Simulation summary

When a sheet of CdI2-type GeI2 in P-3m1 (2 layers) is calculated with rev-vdW-DF2, the ionization potential (IP) is 6.02 eV. We ran PET-MAD-S 1.6+D3(BJ) (machine-learned potential) on rhombohedral BiSbTe3 in R3m and found that its V/N is 33.9 Å³ per atom. When the (11-20) face of CuPt-ordered AlAs2Ga in R3m (6.1 Å film) is calculated with DFT (LDA), the ionization potential (IP) is 5.41 eV. When a bismuth atom occupying a tellurium lattice site in tetragonal Cd2MgTe4Zn in I-4 (6.25% Bi) is calculated with DFT (PBEsol) (remark: doubtful), the total spin magnetic moment of the cell is 1.002 Bohr magnetons and the largest local magnetic moment (spin contribution) is 0.256 Bohr magnetons. We ran DFT (PBE) on orthorhombic GaInTe2 in I222 and found that its formation energy per atom is -0.25 eV atom⁻¹. When the (11-20) face of rhombohedral AlGaO3 in R-3 (9.9 Å film) is calculated with DFT (PBE), the ionization potential (IP) is 7.05 eV. When a phosphorus atom occupying a tellurium lattice site (6-fold site) in pilsenite (Bi4Te3) (16.7% P) is calculated with PBE+D3(BJ), the a-axis lattice constant is 4.325 Å, the doped-site bond distance d_avg, averaged over the 6 nearest neighbours is 2.942 Å and the relative change in volume per atom is -5.151 %. When orthorhombic GeSiSn2 in Pmm2 is calculated with DFT (PBE), the electronic density of states near the Fermi level (within about 0.4 eV) is 0.091 states/eV per atom. We ran PET-OMAD-S+D3(BJ) (machine-learned potential) on cubic Se3TeZn4 in P-43m and found that its formation energy per atom is -0.51 eV atom⁻¹. When a neutral C-on-Si antisite in WSiC2 in R3m (28-atom cell, from the pure elements) is calculated with DFT (PBEsol), the ΔEf is 2.80 eV. When monoclinic GaInSeTe in P2/m is calculated with DFT (LDA) (remark: doubtful: it includes the strain energy of another functional's geometry), the formation energy referenced to the P2/m phases of InGaTe2 and InGaSe2 is 34.76 meV/atom. We ran DFT (PBE) on triclinic Br5Cl5CsRbSn4 in P1 and found that its theoretical density is 3.789 g/cc, its mean nearest-neighbour (NN) spacing is 2.825 Å, its a-axis lattice constant is 8.461 Å, its length of lattice vector b is 8.490 Å, its cell length c is 9.781 Å and its mean separation ⟨d⟩ between cesium and its 10 closest neighbors is 3.772 Å. We ran DFT (PBE) on a (10-10) film of NiTe2 (about 10 Å thick, with P for the outermost Te) and found that its vacuum work function is 4.92 eV. We ran HSE06+D3(BJ)-ATM on tetragonal O2Sc2Se in I4/mmm and found that its calculated largest eigenvalue gap in the neighborhood of the Fermi level is 1.960 eV and its calculated E_gap (HOMO-LUMO) is 1.960 eV. When monoclinic HfN6TiZr4 in Cm is calculated with DFT (r2SCAN), the a-axis lattice constant is 12.13 Å, the length of lattice vector b is 3.144 Å, the cell length c is 7.681 Å and the lattice angle β of the conventional cell is 108.3 °. We ran DFT (PBEsol) on a (111) surface slab of Mo (molybdenum) (about 13 Å thick, with Au for the outermost Mo) and found that its vacuum work function is 4.39 eV. When the (0 1 0) face of orthorhombic AsNb2P in Imm2 (8.5 Å film) is calculated with WC, the vacuum work function is 4.37 eV. When the (0 1 0) face of orthorhombic As2Ga2In3P3 in Imm2 (6.1 Å film) is calculated with DFT (LDA), the electron affinity χ is 5.08 eV. When the neutral silicon vacancy in cubic HfSiO4 (hafnium orthosilicate) in F-43m (24-atom cell, from the pure elements) is calculated with DFT (PBEsol), the ΔEf is 17.29 eV. When a hafnium atom occupying a titanium lattice site in rock-salt titanium monocarbide in Fm-3m (1 in 16) is calculated with DFT (PBEsol), the energy of substitution is 0.28 eV. When a free-standing 2D crystal of orthorhombic germanium(II) sulfide in Pnma (2 layers) is calculated with rev-vdW-DF2, the mean nearest-neighbour (NN) spacing is 2.437 Å, the out-of-plane distance between the outermost atoms is 7.878 Å and the average spacing between neighboring layers is 5.257 Å. When orthorhombic CoFePt in Imm2 is calculated with DFT (PBE), the net magnetic moment μ is 1.61 μB/atom. We ran DFT (LDA) on B1 yttrium mononitride (remark: doubtful: the gap is so narrow that the bands may be crossed or inverted) and found that its calculated direct band gap is 0.493 eV. In the lab, it shows a smallest direct gap of 1.45 eV (powder, optical absorption edge). When the neutral titanium vacancy in tetragonal strontium titanium oxide in I4/mcm (40-atom cell, from the pure elements) is calculated with DFT (PBEsol), the ΔEf is 15.27 eV. We ran DFT (PBEsol) on the (100) surface of SrBiO2I in Cmcm (8.8 Å film) and found that its ionization potential (IP) is 5.65 eV. When SnGeSeTe in Pm is calculated with HSE06@PBE, the calculated band gap is 0.62 eV. When the (1 0 0) face of orthorhombic AuCu in Pmmn (5.6 Å film) is calculated with DFT (PBEsol), the electronic density of states near the Fermi level (within about 0.2 eV) is 0.280 states/eV per atom. When a neutral Si vacancy (site 2 of 5) in SiSn in Cm (30-atom cell, Sn-rich) is calculated with r²SCAN+rVV10 (remark: doubtful: it includes the strain energy of another functional's geometry), the ΔEf is 2.28 eV. When a neutral selenium antisite on the molybdenum site in trigonal MoSe2Te2Ti in P3m1 (24-atom cell) is calculated with DFT (LDA), the electronic density of states near the Fermi level (within about 0.4 eV) is 0.626 states/eV per atom. When tetragonal As4MgSi2Zn in I-4 is calculated with PBEsol+D3(BJ), the calculated band gap is 1.08 eV. When the (110) surface of Li2SiO3 in Cmc21 (9.2 Å film) is calculated with DFT (r2SCAN), the ionization potential (IP) is 7.12 eV. When the (11-20) face of trigonal Al2AsInP2 in P3m1 (6.0 Å film) is calculated with DFT (LDA), the ionization potential (IP) is 5.72 eV.